PBE0 predicts that AlBAs₂ in #160 (at a pressure of 5 GPa) has a computed minimum vertical band gap of 2.197 eV.
revPBE0 gives SrLi₂Na₂P₂ in #166 a computed minimum vertical band gap of 2.641 eV.
DD-RSH-CAM predicts that CdPdF₆ in #148 has a computed minimum vertical band gap of 7.212 eV.
DFT-LDA gives B₄N₂PAs in #160 ([112̄0] axis strained uniaxially by +2.4%) (remark: doubtful: the gap is so narrow that the bands may be crossed or inverted) a computed minimum vertical band gap of 0.638 eV.
HLE17 gives BeCd₂MgSe₄ in #6 a computed minimum vertical band gap of 2.211 eV.
HSE gives Hg₂GeTe₄ in #82 (sheared by +1.12% between the [001] and [100] axes) a computed minimum vertical band gap of 0.836 eV, a strain energy of 0.235 meV atom⁻¹ and a σ_shear of 0.202 GPa. In the lab, unstrained Hg2GeTe4 (I-4) shows a band gap of 0.4 eV (polycrystal, Goldsmid-Sharp estimate from the measured Seebeck maximum).
rMGGAC gives Mg2PbS3 in P-3m1 (-1% biaxial strain in the (0001) plane) a computed minimum vertical band gap of 2.913 eV.
BLYP gives dipotassium diselenide in #71 a computed minimum vertical band gap of 1.088 eV.